Compound; Space group; System; expt.; Theory; Calculated electronic band gap [eV]
KLaHfO₄; P4/nmm; using the KLaTiO₄ cell parameters; -; hybrid DFT (HSE06); 4.91
Au2S3I; R-3m; -; -; WC; 0.00
Cs₃Cl₂Br; P-6m2; -; -; GW (G0W0 from LDA); 6.76
KScTi2O6; P4/mmm; -; -; DFT-PBE; 1.37
Al3P2As; P3m1; -; -; GW (G0W0 from PBE); 1.96
KMgCO₃F; P-6m2; -; -; HSE06@PBE; 5.51
hcp silver; P6₃/mmc; ε_biax = +1.5% in the (0001) plane, all other strains zero; unstrained Ag (Fm-3m): band gap = 0 eV (a metal, no gap); DFT (LDA); 0.00
silicon carbide (SiC); P-6m2; -; SiC (phase not stated): band gap = 2.3 eV (298 K, one of two polymorphs); PBEsol0; 2.17
Mo₃ReS₈; Imm2; biaxial ε_∥ = -1%, (010) plane; -; rev-vdW-DF2; 0.00
Ti₂TaNbCo₈; R3m; at 7.5 GPa; -; DFT-PBE; 0.00
wurtzite aluminum nitride; -; -; band gap = 6.2 eV (adamantine, 300 K); GW (G0W0 from PBE); 5.97
Ca₄PdO₆; R-3c; ε_biax = -3.6% in the (0001) plane, all other strains zero; -; DFT (r2SCAN); 2.20
rutile tin dioxide; -; -; band gap = 3.6 eV (n-type); PBE0@PBE; 3.41
TiWAl₆; P4/mmm; biaxial ε_∥ = -2.4%, (001) plane; -; WC; 0.00
W₃MoO₁₂; P4mm; biaxial ε_∥ = +0.75%, (001) plane; -; DFT-PBEsol; 0.15
GaAl4PAs4; R3m; -1% biaxial strain in the (0001) plane; -; DFT (r2SCAN); 1.54
NaAlSi; P4/nmm; biaxial ε_∥ = +2.25%, (001) plane; unstrained NaAlSi (P4/nmm): band gap = 0 eV (a metal, no gap); DFT-PBEsol; 0.00
K₄AgAuBi₂; C2/m; -; -; PBE+D3(BJ); 1.10
CaAl2Si2-type BaCd₂As₂; -; -; band gap = 0.73 eV (powder, photoluminescence); LDA (VWN); 0.19
Zn4SeTe3; P-4m2; -; -; B3LYP; 2.38
BaS2; C2/c; -; BaS2 (C2/c): band gap = 2.7 eV (film, 295 K, optical transmission); DFT-PBEsol; 1.48
InGaPAs; Pmm2; -; -; PBEsol+D3(BJ); 0.00
Ge₃Si; P3m1; -; -; HSE06@PBE; 0.83
GeSi₃O₈; P3; -; -; HSE06@PBE; 6.72